Compound & Space group & Functional & Result & experimental value \\
\hline
CaCu3O(PO4)3 & P21/m & DFT-r2SCAN & calculated energy band gap 0.1 eV & - \\
Y4CPSe2 & P2/m & DFT-r2SCAN & stiffness matrix element C11 180 GPa; stiffness matrix element C12 46.0 GPa; stiffness matrix element C13 55.2 GPa; stiffness matrix element C22 178 GPa; stiffness matrix element C23 56.3 GPa; stiffness matrix element C33 164 GPa & - \\
isoferroplatinum (FePt3) & - & DFT-r2SCAN & stiffness matrix element C11 341 GPa; stiffness matrix element C12 205 GPa; stiffness matrix element C44 120 GPa & - \\
EuCuF6 & R-3 & r2SCAN shifted to the HSE06 gap & index of refraction at 589 nm for light polarized perpendicular to the c-axis 1.63; refractive index nc at 589 nm 1.67 & - \\
MnPd5Cu6 & Immm & DFT-r2SCAN & nearest-neighbour bond length d(Pd–Cu) 2.57 Å; nearest-neighbour bond length d(Mn–Cu) 2.63 Å & - \\
Cs3Mo2O7Br & P63/mmc & DFT-HSE06 & calculated direct band gap 4.18 eV; calculated Eg^SOC 4.05 eV; calculated smallest same-k valence-to-conduction gap with SOC 4.05 eV & - \\
MnTeF2 & No. 166 & DFT-HSE06 & calculated energy band gap 0.0 eV & - \\
YbNiGa & No. 62 & DFT-r2SCAN & calculated energy band gap 0.0 eV & - \\
NbNi4Ru & F-43m & DFT-r2SCAN & avg. Bader vol. (Nb) 12.7 Å3; avg. Bader vol. (Ni) 10.8 Å3; avg. Bader vol. (Ru) 16.1 Å3 & - \\
Cu3SbSe4 & Pmn21 & DFT-r2SCAN & formation energy from the elements -0.2 eV/atom & Cu3SbSe4 (I-42m): formation enthalpy = -178.6 kJ/mol (powder, 298 K, EMF) \\
YCoP & No. 109 & DFT-r2SCAN & fractional change in magnetic moment per fractional change in volume 6.11; modulus of hydrostatic compression 126 GPa & - \\
La3Zn2Si4 & No. 12 & DFT-r2SCAN & interband ε2 at 3 eV 13; interband ε2 at 5 eV 8.1 & - \\
K2TlSmI6 & No. 146 & r2SCAN+rVV10 & basal-plane hole effective mass 1.8 mₑ; hole effective mass along [001] 3.4 mₑ & - \\
Ag3Zn2 & No. 71 & DFT-r2SCAN & optical absorption per unit volume of a small spherical particle in water between 400 and 700 nm 22 μm²/μm³; optical absorption per unit volume of a small spherical particle in water between 700 and 1350 nm 0.89 μm²/μm³ & - \\
MgCdS2 & No. 160 & DFT-r2SCAN & basal-plane hole effective mass 0.70 mₑ; hole effective mass along [001] 5.7 mₑ & - \\
ThSc3Ru4 & No. 166 & DFT-r2SCAN & L* value 75; CIELAB red-green coordinate a* 1; b* value 2; CIELAB chroma C* 3 & - \\
C10H12N2O11S2U & No. 2 & r2SCAN+rVV10 & sulfur 3p occupation number per atom 1.2; occupied S 3p band center relative to the valence band maximum -5.95 eV & - \\
Cd5(BO3)3F & Cm & DFT-r2SCAN & K/G 3.64; speed of longitudinal sound waves 5.12 km/s; sound velocity vT (shear mode) 2.30 km/s; Debye-averaged speed of sound 2.59 km/s; Debye temperature θD 337 K; glass limit of κ_lat 1.0 W m⁻¹ K⁻¹ & - \\
Ba2PtZrO6 & No. 225 & DFT-r2SCAN & barium 5p occupation number per atom 5.9; occupied Ba 5p band center relative to the valence band maximum -11.14 eV; platinum 5d occupation number per atom 7.6; occupied Pt 5d band center relative to the valence band maximum -3.84 eV; zirconium 4d occupation number per atom 2.0; occupied Zr 4d band center relative to the valence band maximum -3.82 eV & - \\
KHg2AlSe4 & I222 & r2SCAN+rVV10 & electron effective mass along [100] 0.16 mₑ; electron effective mass along the b axis 0.27 mₑ; electron effective mass along [001] 0.40 mₑ & - \\
YPt2Zn5 & Immm & DFT-r2SCAN & N(EF) 0.35 per eV per atom & - \\
Ti3VZn4 & Pmmm & DFT-r2SCAN & N(EF) 0.47 per eV per atom & - \\
CaY & No. 164 & DFT-r2SCAN & reflectance (λ = 450 nm) 58 %; reflectance (λ = 550 nm) 57 %; reflectance (λ = 633 nm) 57 %; reflectance (λ = 650 nm) 58 % & - \\
Rb2HPO4 & No. 4 & r2SCAN shifted to the HSE06 gap & static index of refraction (electronic only) 1.53; ε_inf 2.33; index of refraction at 589 nm 1.54; double refraction at long wavelengths 0.023; birefringence at a wavelength of 589 nm 0.023; Abbe's number 78 & - \\